* Ba2ZnO3 (C2/c), Mn substituting for Zn, 1 in 4: DFT-r2SCAN computed largest Eg near the Fermi energy 2.012 eV, computed occupied-unoccupied gap 2.012 eV
* Hf2 O11 Pb4 Se1 Ti2 (#1), middle one of the dopant pairs: DD-r2SCANH computed largest Eg near the Fermi energy 3.855 eV, computed occupied-unoccupied gap 3.855 eV
* BaSe3 (barium triselenide) (#7): PBE0 computed largest Eg near the Fermi energy 2.099 eV, computed occupied-unoccupied gap 2.099 eV [experiment: BaSe3 (P-421m): band gap = 1.6 eV (powder, optical absorption edge)]
* Sr2AlNbO6 (strontium aluminum niobate) (#225), iron-for-niobium substitution, site fraction 1/4: DFT-HSE06 (remark: doubtful) computed largest Eg near the Fermi energy 1.827 eV
* Nb1 O5 V1 (#62), phosphorus-for-oxygen substitution (site 4 of 4), site fraction 1/20: HISS computed largest Eg near the Fermi energy 1.736 eV, computed occupied-unoccupied gap 1.736 eV, total magnetic moment per cell 1 Bohr magnetons, max. atomic spin moment ms 0.488 Bohr magnetons
* Ga7AlSe6S2 (P3m1), Te substituting for S (next to 3 Ga), 1 in 6: SCAN0 computed largest Eg near the Fermi energy 2.593 eV, computed occupied-unoccupied gap 2.593 eV
* F1 Ga1 S1 (#58): GW (G0W0 from r2SCAN) computed largest Eg near the Fermi energy 5.280 eV, computed occupied-unoccupied gap 5.280 eV
* Fe2 O14 P4 Pb1 (#2), neutral vacant oxygen site (site 5 of 7), supercell size: 42 atoms: DFT (LDA) (remark: not the ground state; doubtful) computed largest Eg near the Fermi energy 0.490 eV
* Cd1 O6 Zn5 (#8), neutral vacant zinc site (site 2 of 5), supercell size: 24 atoms: PBEsol+D3(BJ) (remark: doubtful: the moment doesn't fit the electron count, so bands are partly filled on this k-mesh) computed largest Eg near the Fermi energy 0.698 eV, computed occupied-unoccupied gap 0.000 eV
* Br1 H3 O1, sheet: MS-B86bl computed largest Eg near the Fermi energy 5.244 eV, computed occupied-unoccupied gap 5.244 eV
* Na2BeGeAs2 (P3m1): r2SCAN+rVV10 computed largest Eg near the Fermi energy 1.348 eV, computed occupied-unoccupied gap 1.348 eV
* ordered In0.75Ga0.25P0.5As0.5 (#42), neutral vacant phosphorus site, supercell size: 32 atoms: DFT-r2SCAN computed largest Eg near the Fermi energy 0.531 eV, computed occupied-unoccupied gap 0.000 eV
* ordered CdS0.5Te0.5 (#6), indium-for-cadmium substitution (site 4 of 6), site fraction 1/12: mTASK computed largest Eg near the Fermi energy 1.341 eV, computed occupied-unoccupied gap 0.000 eV
* Cd5ZnS4Te2 (P3m1), Se substituting for Te (site 2 of 2), 1 in 8: GW (G0W0 from r2SCAN) computed largest Eg near the Fermi energy 0.697 eV, computed occupied-unoccupied gap 0.697 eV
* ordered In0.1Al0.9Sb (#1), tin-for-aluminum substitution (site 9 of 9), site fraction 1/18: rVV10 computed largest Eg near the Fermi energy 0.262 eV, computed occupied-unoccupied gap 0.000 eV
* ordered In0.75Al0.25P0.75As0.25 (#160), germanium-for-arsenic substitution (next to 4 In), site fraction 1/6: DFT-HSE06 computed largest Eg near the Fermi energy 0.806 eV, computed occupied-unoccupied gap 0.000 eV
* CdCN2 (cadmium cyanamide) (#166): HSEsol computed largest Eg near the Fermi energy 3.539 eV, computed occupied-unoccupied gap 3.539 eV
* Sr2SnO4 (strontium orthostannate) (#64), calcium-for-strontium substitution, site fraction 1/8: DFT-HSE06 computed largest Eg near the Fermi energy 4.622 eV, computed occupied-unoccupied gap 4.622 eV [experiment: undoped Sr2SnO4 (Cmce): optical gap = 4.6 eV (roughly, at an unstated temperature, by optical absorption)]
* Ag2ZnCl4 (I-4): LAK computed largest Eg near the Fermi energy 2.764 eV, computed occupied-unoccupied gap 2.764 eV
* ordered Cd0.75Zn0.25S0.25Se0.75 (#6): DD-r2SCANH computed largest Eg near the Fermi energy 2.026 eV, computed occupied-unoccupied gap 2.026 eV
* As1 Mg1 Na1 O4 (#82), silicon-for-arsenic substitution, site fraction 1/5: DFT-HSE06 computed largest Eg near the Fermi energy 4.235 eV, computed occupied-unoccupied gap 0.835 eV, total magnetic moment per cell 1 Bohr magnetons, max. atomic spin moment ms 0.224 Bohr magnetons
* GaS (gallium(II) sulfide) (#166), calcium-for-gallium substitution, site fraction 1/14: vdW-DF2 computed largest Eg near the Fermi energy 1.208 eV, computed occupied-unoccupied gap 0.000 eV [experiment: GaS (3-layer polytype, R-3m): band gap = 2.55 eV (film, room-temperature photoluminescence)]
* Cu2 In1 O4 Sc1 (#12), strontium-for-scandium substitution, site fraction 1/4: DFT-PBEsol computed largest Eg near the Fermi energy 1.220 eV, computed occupied-unoccupied gap 0.000 eV
* InGaZnO4 (IGZO) (#160), tungsten-for-indium substitution, site fraction 1/4: M06-SX computed largest Eg near the Fermi energy 2.899 eV, computed occupied-unoccupied gap 0.180 eV, total magnetic moment per cell 2.999 Bohr magnetons, max. atomic spin moment ms 2.331 Bohr magnetons [experiment: undoped InGaZnO4 (R-3m): band gap = 3.5 eV (single crystal)]